When PbGe8Si3 [P3m1] is calculated with SOGGA, the atomic volume is 23 A^3/atom.
We ran r2SCAN meta-GGA on Cs₂Te₅ [C2/m] and found that its atomic volume is 44 A^3/atom.
When La₂AuGe [Amm2] is calculated with optB88-vdW, the atomic volume is 28 A^3/atom.
When wolframite-type indium vanadate [P2/c] (ε_biax = -1.5% in the (001) plane) is calculated with r2SCAN+rVV10, the atomic volume is 11 A^3/atom. As measured, unstrained InVO4 (Cmcm) has a volume of 13.53 Å³/atom (diffraction).
When LiAlGe [F-43m] is calculated with HSE12s, the atomic volume is 18 A^3/atom. In the lab, it shows a volume of 17.81 Å³/atom (293 K, diffraction).
We ran optPBE-vdW on Si5C [P3m1] and found that its atomic volume is 17 A^3/atom.
We ran r2SCAN meta-GGA on Cu3Au-type Pt₃Sn and found that its atomic volume is 16 A^3/atom. Experimentally, Pt3Sn (Pm-3m) has a volume of 16.00 Å³/atom (diffraction).
When CaAg₂Te₂ [P-3m1] is calculated with AM05, the atomic volume is 27 A^3/atom.